Simulation summary

Within AM05, B4AsP3 [P-43m, cubic] (remark: doubtful) is found to have a static dielectric constant of 9.6.

Within HSE06, Ag2HgGeTe4 [I-42m, tetragonal] is found to have a volume per atom of 32.3 A^3/atom.

MgAs2 [I4_122, tetragonal] was studied in PBEsol, where its lowest zone-centre optic mode frequency (negative when imaginary) equals 73.54 cm-1.

Within r2SCAN, Zr2AlC [R-3m] (on the lattice of Zr2GaC) is found to have a D(E) averaged from about 0.2 eV below to about 0.2 eV above EF of 0.314 states/eV per atom, a ⟨vF⟩ of 5.450 10⁵ m/s, a directionally averaged bare plasma frequency of 4.089 eV, an in-plane Drude plasma frequency of 4.696 eV, an intraband plasma energy for polarisation parallel to the c axis of 2.461 eV and a product of resistivity and electron mean free path, averaged over directions of 17.79 10⁻¹⁶ Ω m².

CaPdCuP2 [I-4m2] was studied in PET-OMat-S (machine-learned potential), where its bulk elastic modulus equals 99 GPa.

In2Ga4NP4As [P1, triclinic] was studied in DD-RSH-CAM, where its computed Eg^dir equals 1.001 eV.

Within PBEsol, Ba2Mn2FeCoP4 [C222, orthorhombic] is found to have a volume per atom of 17.4 A^3/atom.

BaPdHgIn [R3m, rhombohedral] was studied in AM05, where its volume per atom equals 28.1 A^3/atom.

HfV3Si2C6 [P3m1] was studied in SOGGA11, where its D(E) averaged from about 0.4 eV below to about 0.4 eV above EF equals 0.539 states/eV per atom.

BaB2HfO6 [R-3, rhombohedral] (uniaxial strain ε = +1% along [11-20]) was studied in MACE-MPA-0+D3(BJ) (machine-learned potential), where its volume per atom equals 13.2 A^3/atom. Experiment gives unstrained BaB2HfO6 (R3c) a volume of 13.00 Å³/atom (295 K, diffraction).

Within M05, PbSiO4 [P2/c, monoclinic] is found to have a computed Eg^dir of 3.545 eV.

Within PBEsol+SOC, K2Ba2AsP [P-4m2, tetragonal] (remark: doubtful) is found to have a direction-averaged hole mass mh (harmonic mean) of 1.278 m_e.

Within HSE06, MnHgSe2 [R-3m, rhombohedral] is found to have a computed bandgap energy of 0.00 eV.

Within HISS, ZnSiN2 [I-42d, tetragonal] is found to have a volume per atom of 10.1 A^3/atom.

Cs2AgPBr6 [Fm-3m, cubic] was studied in PBEsol (remark: doubtful: the gap is so narrow that the bands may be inverted), where its direction-averaged hole mass mh (harmonic mean) equals 0.304 m_e.

Within PBEsol, wurtzite AlP [P63mc] (-1.6% biaxial strain in the (0001) plane) is found to have a volume per atom of 20.0 A^3/atom.

Cs2LiCdF6 [I4/mmm] was studied in SevenNet-0 (machine-learned potential), where its G_Hill equals 6.58 GPa, its Young's modulus (Voigt–Reuss–Hill average) equals 18.33 GPa, its Poisson's ratio (Hill) equals 0.393, its aggregate compressional wave velocity VP equals 2.819 km/s, its transverse elastic wave velocity in the polycrystal equals 1.185 km/s and its θD from elastic constants equals 153.1 K.

L12 AgCu3 [Pm-3m, cubic] was studied in PET-OMAD-S (machine-learned potential) (remark: without LO-TO splitting), where its ω_max(Γ) equals 231 cm-1.

Within MACE-MPA-0 (machine-learned potential), wurtz-stannite AgCd2GaSe4 (remark: without LO-TO splitting) is found to have an ω_max(Γ) of 223 cm-1.

MgHfFe4 [F-43m, cubic] was studied in LDA, where its D(E) averaged from about 0.2 eV below to about 0.2 eV above EF equals 0.881 states/eV per atom, its spin polarisation in the vicinity of the Fermi level equals 13.44 % and its max. atomic spin moment ms equals 1.557 μB.

Within rVV10, H4SnN2F2 [C2/m, monoclinic] is found to have a lowest zone-centre optic mode frequency (negative when imaginary) of 114.5 cm-1.

Within PBEsol, CsLiSnCl6 [P312, trigonal] is found to have a G_Hill of 5.87 GPa, a Young's modulus (Voigt–Reuss–Hill average) of 15.41 GPa, an elastic stiffness constant C11 of 23.39 GPa, an elastic stiffness constant C12 of 9.61 GPa, an elastic stiffness constant C13 of 9.16 GPa and an elastic stiffness constant C33 of 20.22 GPa.

PbSn2S3 [Immm] was studied in r2SCAN, where its volume per atom equals 25.2 A^3/atom.

BaPdZnAl [R3m, rhombohedral] was studied in HSE06, where its computed bandgap energy equals 0.00 eV.